Calculated properties

crystal & space group & theory & remark & static k value & experimental value \\
\hline
tetragonal LaSi2TaO8 & I-4m2 & PBE & - & 16.9 & - \\
Ga2AlN3 & I-4m2 & PBEsol & - & 9.8 & - \\
scheelite lutetium orthovanadate & - & PBE & - & 17.3 & - \\
tetragonal Mg2SiGeAs4 & I-4 & PBEsol & doubtful & 13.5 & - \\
monoclinic In3Al2P2As3 & Cm & PBEsol & doubtful & 14.0 & - \\
Ga2AlInO6 & R3 & PBEsol & - & 14.0 & - \\
tetragonal Hf2TiSiO8 & I-4m2 & PBE & - & 18.1 & - \\
orthorhombic Sn5ZnO6 & Pmm2 & PBE+D3(BJ) & - & 17.8 & - \\
rhombohedral scandium aluminate & R3c & PBEsol & - & 15.4 & - \\
In2Ga2S3Se & Pm & PBEsol & - & 19.2 & - \\
monoclinic Li2GaAlO4 & C2/m & PBEsol & - & 13.4 & - \\
trigonal MgPb2Br6 & P-31m & PBEsol & - & 16.1 & - \\
orthorhombic In2Al3As5 & Imm2 & PBEsol & doubtful & 13.9 & - \\
tetragonal MgCdZn2O4 & I-42m & PBEsol & doubtful & 9.7 & - \\
trigonal CdZn5S3Se3 & P3m1 & PBEsol & doubtful & 10.1 & - \\
Mg3ZnSeS3 & Amm2 & PBEsol & doubtful & 33.4 & - \\
cubic Ba2ZrTiO6 & Fm-3m & PBE & doubtful & 269.1 & - \\
cubic CsRbPdCl6 & F-43m & PBEsol & - & 6.5 & - \\
Nowotny–Juza lithium zinc phosphide & - & LDA & doubtful & 14.7 & static permittivity 9.6 (zincblende) \\
tetragonal Li2ScInO4 & I-4m2 & PBEsol & - & 25.2 & - \\
M'-type lutetium tantalate & - & r2SCAN & - & 18.1 & static permittivity 16.2 (M'-type fergusonite, P2/a, ceramic, 300 K, infrared reflectivity fit) \\
KO3Cl phase II & - & r2SCAN+D3(BJ)-ATM & - & 5.3 & KO3Cl (P21/m): static permittivity 5.1 (293 K) \\
defect chalcopyrite CdAl2Te4 & - & PBE & - & 10.7 & - \\
monoclinic SnHfGeSiO8 & P2 & PBE & - & 19.8 & - \\